Compound	Symmetry	experiment	Functional	Result
cobalt gallium sulfide CoGa2S4	I-4	-	HSE06	theoretical least direct gap 3.21 eV
bismuth tin sulfide Bi2SnS4	R-3m	-	HSE06	theoretical least direct gap 1.04 eV
Nb2O13Se4	Pc	-	r2SCAN	theoretical least direct gap 2.84 eV
magnesium tin oxide Mg2Sn3O8	P63mc	-	r²SCANh	theoretical least direct gap 3.86 eV; theoretical band gap with spin-orbit coupling 3.85 eV; density 5.67 g/cm³; energy above competing phases 71 meV/atom
Ca3STe2	C2/c	-	HSE06	theoretical least direct gap 3.04 eV; theoretical band gap with spin-orbit coupling 2.16 eV
K6CoSe4	P63mc	-	HSE06	theoretical least direct gap 2.66 eV
monoclinic O2Zr	P21/c	smallest direct gap = 5.3 eV (monoclinic, electron energy loss spectroscopy), density = 5850 kg/m³ (monoclinic baddeleyite, 298 K)	HSE06	theoretical least direct gap 5.34 eV; density 5.83 g/cm³; energy above competing phases -352 meV/atom
GeSe3Si	P21/c	-	HSE06	theoretical least direct gap 2.48 eV
corundum-type In2O3	R-3c	In2O3 (cubic bixbyite, Ia-3): band gap = 2.9 eV	HSE06	theoretical least direct gap 2.74 eV
gallium vanadium oxide Ga2V4O11	P-1	-	r²SCAN+U	theoretical least direct gap 0.98 eV; theoretical band gap with spin-orbit coupling 0.95 eV
Ge2O7Sc2	P21/c	-	HSE06	theoretical least direct gap 6.12 eV
cadmium zinc telluride Cd3ZnTe4	P-43m	-	HSEsol	theoretical least direct gap 1.64 eV; theoretical band gap with spin-orbit coupling 1.33 eV; density 5.85 g/cm³; energy above competing phases 7 meV/atom